First-principles data

DFT-r2SCAN run on V5WSi2 [#115] finished: atomic volume = 13 A^3/atom
r²SCAN+rVV10 run on La6CoI10 [#2] finished: atomic volume = 41 A^3/atom
r²SCAN+rVV10 run on C4H14N2O16Se6Zn2 [#2] finished: atomic volume = 10 A^3/atom [observed: volume = 10.74 Å³/atom (293 K, diffraction)]
r²SCAN+rVV10 run on Cs3NaBe2Cl8 [#164] finished: atomic volume = 28 A^3/atom
DFT-r2SCAN run on Pt5Ga2Al [Pbam] finished: atomic volume = 15 A^3/atom
DFT-r2SCAN run on PdGa2 [#225] finished: atomic volume = 17 A^3/atom
DFT-r2SCAN run on VTe4O12 [#1] finished: atomic volume = 14 A^3/atom
DFT-r2SCAN run on Cu6TiTaS8 [#115] finished: atomic volume = 21 A^3/atom
r²SCAN+rVV10 run on Rb4ScNp3S8 [#166] finished: atomic volume = 27 A^3/atom
r²SCAN+rVV10 run on CsTl2BiBr6 [#146] finished: atomic volume = 40 A^3/atom
DFT-r2SCAN run on Zr5AlSb2 [#140] finished: atomic volume = 22 A^3/atom
DFT-r2SCAN run on Ce2CS [#166] finished: atomic volume = 21 A^3/atom
DFT-r2SCAN run on AgMg(CO3)2 [#2] finished: atomic volume = 10 A^3/atom
r²SCAN+rVV10 run on CsPuSiS4 [#2] finished: atomic volume = 27 A^3/atom
DFT-r2SCAN run on Nb4AuC3 [#194] finished: atomic volume = 13 A^3/atom
r²SCAN+rVV10 run on CsRb2TaPo4 [#121] finished: atomic volume = 46 A^3/atom
r²SCAN+rVV10 run on SrCaN [#12] finished: atomic volume = 26 A^3/atom
r²SCAN+rVV10 run on NaBiPo2 [#166] finished: atomic volume = 35 A^3/atom
DFT-r2SCAN run on La2Pd3GaSn4 [#115] finished: atomic volume = 23 A^3/atom
DFT-r2SCAN run on Ba6Ru3O12Cl2 [P-3m1] finished: atomic volume = 19 A^3/atom [observed: volume = 18.99 Å³/atom (diffraction)]
DFT-r2SCAN run on CaHfRh4Si4 [#123] finished: atomic volume = 16 A^3/atom
r²SCAN+rVV10 run on MgAl2Se4 [#82] finished: atomic volume = 25 A^3/atom
DFT-r2SCAN run on Fe6GaSi [P4/mmm] finished: atomic volume = 12 A^3/atom
DFT-r2SCAN run on TiMnRhSn [#216] finished: atomic volume = 16 A^3/atom
DFT-r2SCAN run on CaCu5In [#119] finished: atomic volume = 16 A^3/atom
r²SCAN+rVV10 run on Ba2MgThS5 [Cmc21] finished: atomic volume = 27 A^3/atom
DFT-r2SCAN run on Sc6SiAs2S3 [#12] finished: atomic volume = 19 A^3/atom
r²SCAN+rVV10 run on Tl2HgNpCl8 [#10] finished: atomic volume = 32 A^3/atom
r²SCAN+rVV10 run on Cs2PdSb2 [#63] finished: atomic volume = 38 A^3/atom
DFT-r2SCAN run on ZrRh4Si2 [Pnma] finished: atomic volume = 14 A^3/atom
r²SCAN+rVV10 run on SnH5C2PO3 [#9] finished: atomic volume = 11 A^3/atom [observed: volume = 11.57 Å³/atom (293 K, diffraction)]
r²SCAN+rVV10 run on RbCdI3·H2O [Cc] finished: atomic volume = 29 A^3/atom